DFT results

Within SCAN+rVV10, Mg1 Pb3 Sn2 Te6 [C2/m] (under 8 GPa) is found to have a calculated bandgap energy of 0.28 eV. Pt3Cd [Pm-3m] was studied in DFT (PBEsol), where its average volume per atom equals 15.8 Å^3/atom. Within DFT (PBEsol), Al3 In1 N5 Sc1 [R3m] is found to have an average volume per atom of 12.2 Å^3/atom. Within r2SCAN meta-GGA, Au2 Br3 I1 Li6 [C2] is found to have an average high-frequency dielectric constant of 4.805 and a long-wavelength index of refraction (isotropic average) of 2.192. Within vdW-DF-C09, Au1 Ca2 Ni3 [R-3m] is found to have a ΔH_f of -0.32 eV atom⁻¹. Within HSEsol, ordered Sc0.25Al0.75N [R3m] (under biaxial strain of +1.5% in the (0001) plane, other dimensions fixed) is found to have a calculated bandgap energy of 4.07 eV. Mg2LiTlSe4 [Cm] was studied in DFT (PBEsol) (remark: without LO-TO splitting), where its top zone-centre optical mode equals 368 cm⁻¹. Within DFT (PBEsol), Cl1 Lu1 Te1 [P4/nmm] is found to have a polycrystalline shear modulus in the Voigt-Reuss-Hill approximation of 35.16 GPa, a modulus of elasticity (Hill average) of 90.71 GPa, a single-crystal elastic constant C11 of 102.8 GPa, a single-crystal elastic constant C12 of 67.51 GPa and a single-crystal elastic constant C13 of 41.40 GPa. Si2 Sn1 [P3m1] (+2.4% isotropic strain within the (0001) plane) was studied in SevenNet-0 (machine-learned potential), where its average volume per atom equals 25.5 Å^3/atom. ordered ScP0.25Sb0.75 [Cmmm] was studied in DFT (PBEsol), where its average volume per atom equals 22.8 Å^3/atom. Au4 Zn3 [I4/mmm] was studied in HSE06 hybrid DFT, where its average volume per atom equals 16.4 Å^3/atom. Within GFN1-xTB (tight binding), Si7Ge9 [P3m1] (+2.4% uniaxial strain along [0001]) is found to have an E(ε) − E(0) of 5.238 meV atom⁻¹ and a uniaxial tensile stress (negative in compression) of 2.963 GPa. Within DFT (PBEsol), Ba1 Co1 P2 Pt1 [I-4m2] is found to have a density of states within about 0.2 eV of the Fermi energy of 0.688 states/eV per atom, a spin polarization P close to the Fermi level of 9.09 %, a polycrystalline shear modulus in the Voigt-Reuss-Hill approximation of 43.75 GPa, a modulus of elasticity (Hill average) of 112.5 GPa, a single-crystal elastic constant C11 of 159.4 GPa and a single-crystal elastic constant C12 of 46.31 GPa. Cr1 Nb5 [Cmmm] was studied in SevenNet-l3i5 (machine-learned potential), where its polycrystalline shear modulus in the Voigt-Reuss-Hill approximation equals 18.60 GPa, its modulus of elasticity (Hill average) equals 53.84 GPa, its ν (Hill average) equals 0.448, its speed of sound (longitudinal, polycrystalline) equals 4.891 km s⁻¹, its polycrystalline transverse sound velocity equals 1.508 km s⁻¹ and its θ_D^el equals 197.1 K. Within HSE06 hybrid DFT, CdHg3SSeTe2 [Amm2] is found to have an average volume per atom of 31.3 Å^3/atom. ordered GaP0.2As0.8 [I-4m2] (-0.8% isotropic strain within the (001) plane) was studied in HSE06 hybrid DFT (remark: without LO-TO splitting), where its top zone-centre optical mode equals 366 cm⁻¹. Within DFT (PBEsol), As1 P1 Ru4 Si2 Sr2 [Amm2] is found to have a min. optical phonon freq. at Γ (imag. as negative) of 120.1 cm⁻¹. tantalum monosulfide [I4_1md] was studied in SCAN+rVV10, where its calculated bandgap energy equals 0.00 eV. Within HSE06 hybrid DFT, β-gallium(III) selenide (+1.6% isotropic strain within the (001) plane) is found to have an average volume per atom of 26.1 Å^3/atom. In the lab, unstrained Ga2Se3 (Cc) shows a volume of 24.56 Å³/atom (diffraction). ordered Zr0.5Ti0.5B2 [Immm] was studied in DFT (PBEsol), where its average volume per atom equals 9.3 Å^3/atom. NiAs-type titanium monosulfide (+4.5% shear deformation between [11-20] and [1-100]) was studied in HSE06 hybrid DFT, where its density of states within about 0.2 eV of the Fermi energy equals 0.293 states/eV per atom, its mean carrier speed at the Fermi energy equals 3.475 10⁵ m/s, its E(ε) − E(0) equals 4.005 meV atom⁻¹ and its shear component of the stress tensor equals 2.738 GPa. Co1 In2 [I4/mcm] was studied in vdW-DF-cx, where its average volume per atom equals 18.2 Å^3/atom. Experimentally, Co1 In2 (Fddd) has a volume of 18.46 Å³/atom (diffraction). Within r2SCAN meta-GGA, CoNi3Cu2Sn2 [Fmmm] (at 3 GPa) is found to have a longest Ni–X distance (X = first-shell neighbor) of 2.681 Å and a ΔV/V of -1.654 %. Ge1 Mg2 Sb4 Si1 [I-4] was studied in HSE06 hybrid DFT, where its calculated smallest valence-to-conduction band gap at the same k-point equals 1.268 eV.